MoOF₂ (space group No. 71) | r2SCAN+U+rVV10 | formation energy per atom -2.41 eV atom⁻¹
CuSi2P3 (space group Cc) | r2SCAN meta-GGA | formation energy per atom -0.28 eV atom⁻¹
SnB₄O₇ (space group No. 31) | r2SCAN meta-GGA | formation energy per atom -2.37 eV atom⁻¹
BaAl₂Sb₂O₇ (space group No. 155) | r2SCAN meta-GGA | formation energy per atom -2.55 eV atom⁻¹
CuGa₀.₇₅Al₀.₂₅Se₂ (space group No. 122), chemically disordered alloy | r2SCAN meta-GGA | formation energy per atom -0.62 eV atom⁻¹
CdS₀.₇₄₃Te₀.₂₅₇ (space group No. 216), chemically disordered alloy | r2SCAN+rVV10 | formation energy per atom -0.69 eV atom⁻¹
Pd₂In₃ (space group No. 164) | r2SCAN meta-GGA | formation energy per atom -0.56 eV atom⁻¹; vs observed: formation enthalpy -276.2 kJ/mol (powder, 320 K, liquid-tin solution calorimetry)
Ge₃Se₄ (space group No. 12) | r2SCAN meta-GGA | formation energy per atom -0.14 eV atom⁻¹
BiFe0.625Al0.375O3 (space group R3c), random alloy | r2SCAN+U | formation energy per atom -1.83 eV atom⁻¹
Ti₂.₂₅V₀.₇₅O₅ (space group No. 2), chemically disordered alloy | r2SCAN+U | formation energy per atom -3.06 eV atom⁻¹
Y4Al2O9 (space group P21/c) | r2SCAN meta-GGA | formation energy per atom -3.70 eV atom⁻¹
Sr₃In₂P₄ (space group No. 58) | r2SCAN+rVV10 | formation energy per atom -1.03 eV atom⁻¹
gillespite-type CaCrSi₄O₁₀ | r2SCAN+U | formation energy per atom -3.04 eV atom⁻¹
CuSb6O8(SO4)2 (space group P-1) | r2SCAN+rVV10 | formation energy per atom -1.44 eV atom⁻¹
Sr₂P₂Se₆ (space group No. 148) | r2SCAN+rVV10 | formation energy per atom -1.06 eV atom⁻¹
Gd₁.₇₅La₀.₂₅O₃ (space group No. 206), chemically disordered alloy | r2SCAN meta-GGA | formation energy per atom -3.71 eV atom⁻¹
Ge₀.₀₆₇Pb₀.₉₃₃Se (space group No. 225), chemically disordered alloy | r2SCAN+rVV10 | formation energy per atom -0.63 eV atom⁻¹
GdCo2Ge2 (space group I4/mmm) | r2SCAN meta-GGA | formation energy per atom -0.52 eV atom⁻¹
Y₀.₅Ca₀.₅Mo₆S₈ (space group No. 148), chemically disordered alloy | r2SCAN meta-GGA | formation energy per atom -1.05 eV atom⁻¹
Ba₄PdP (space group No. 10) | r2SCAN+rVV10 | formation energy per atom -0.68 eV atom⁻¹
AgZn₂AlS₄ (space group No. 121) | r2SCAN meta-GGA | formation energy per atom -0.93 eV atom⁻¹
Tl2PdI4Br2 (space group C2/m) | r2SCAN+rVV10 | formation energy per atom -0.50 eV atom⁻¹
Hf0.114Zr0.886S2 (space group P-3m1), random alloy | r2SCAN+rVV10 | formation energy per atom -1.80 eV atom⁻¹
TlPaI₆ (space group No. 12) | r2SCAN+rVV10 | formation energy per atom -0.96 eV atom⁻¹